First-principles data

Within r2SCAN+rVV10, LiGaTe2 (R32) is found to have a V/N of 37.5 Å³ per atom. RbKNa2Bi2Si2O7(CO3)2 (P1) was studied in r2SCAN+rVV10, where its V/N equals 13.3 Å³ per atom. Within r2SCAN+U, V4TiO5 (I4/m) is found to have a V/N of 10.3 Å³ per atom. Within r2SCAN+rVV10, TmLuO4 (P2_1/m) is found to have a V/N of 12.1 Å³ per atom. Within r2SCAN meta-GGA, Na6WO4(O2)2 (P21/m) is found to have a V/N of 14.6 Å³ per atom. AgIn5Hf2B8O24 (P6_3/m) was studied in r2SCAN meta-GGA, where its V/N equals 10.8 Å³ per atom. Within r2SCAN meta-GGA, La2Os3Zn (P63/mmc) is found to have a V/N of 19.3 Å³ per atom. Within HSE06 hybrid DFT, CsIrS2O8 (R-3) is found to have a V/N of 15.3 Å³ per atom. Within r2SCAN meta-GGA, CrAlZnS4 (P3m1) is found to have a V/N of 19.5 Å³ per atom. Within r2SCAN+rVV10, MoSn2Be3Ag6Te11Cl (Cm) is found to have a V/N of 29.2 Å³ per atom. Pt9TmSb2 (P-3m1) was studied in r2SCAN meta-GGA, where its V/N equals 16.6 Å³ per atom. Within r2SCAN meta-GGA, Sc2Ni2In (P4/mbm) is found to have a V/N of 16.9 Å³ per atom. Within r2SCAN meta-GGA, Li2Sr2IF5 (P4/nmm) is found to have a V/N of 16.5 Å³ per atom. Cs8La10N2S17 (Cm) was studied in r2SCAN meta-GGA, where its V/N equals 30.9 Å³ per atom. Sn2CaSb2 (R-3m) was studied in r2SCAN meta-GGA, where its V/N equals 31.0 Å³ per atom. Co3Ge4 (C2/m) was studied in r2SCAN meta-GGA, where its V/N equals 14.0 Å³ per atom. wurtzite-derived beryllium silicon nitride was studied in HSE06 hybrid DFT, where its V/N equals 8.3 Å³ per atom. Measurements on BeSiN2 (Pna21) find a volume of 8.36 Å³/atom (diffraction). Si39P2Se40S39 (P1) was studied in vdW-DF3-opt2, where its V/N equals 24.6 Å³ per atom. Within r2SCAN meta-GGA, CaGeN2 (I-42d) is found to have a V/N of 13.1 Å³ per atom. BeSr3O4 (R-3c) was studied in r2SCAN+rVV10, where its V/N equals 14.4 Å³ per atom. Zn2PI (I-42d) was studied in r2SCAN meta-GGA, where its V/N equals 25.7 Å³ per atom. natisite-type TiLi2GeO5 was studied in r2SCAN+rVV10, where its V/N equals 10.6 Å³ per atom. LiCsS (P4/nmm) was studied in r2SCAN+rVV10, where its V/N equals 25.4 Å³ per atom. Within r2SCAN meta-GGA, AlCoO3 (R3c) (no spin) is found to have a V/N of 8.5 Å³ per atom. La2Sb2O7Cl2 (C2/m) was studied in r2SCAN meta-GGA, where its V/N equals 15.2 Å³ per atom. Within r2SCAN meta-GGA, Ac2Pd2Pb (P4/mbm) is found to have a V/N of 27.6 Å³ per atom. Within r2SCAN+rVV10, tantalum ditelluride (P-3) (no spin) is found to have a V/N of 27.4 Å³ per atom. Measurements on TaTe2 (C2/m) find a volume of 26.32 Å³/atom (diffraction). ordered GeTe0.5Se0.5 (P6_3mc) was studied in r2SCAN meta-GGA, where its V/N equals 27.3 Å³ per atom. Within r2SCAN meta-GGA, CaMg2MoO6 (R3) is found to have a V/N of 11.1 Å³ per atom. AlYGeTe (P-3m1) was studied in r2SCAN+rVV10, where its V/N equals 26.4 Å³ per atom. Al2RhNi (P4/mmm) was studied in r2SCAN+rVV10, where its V/N equals 12.4 Å³ per atom. Na12Nb4O15(O2) (Cm) was studied in HSE06 hybrid DFT, where its V/N equals 12.4 Å³ per atom.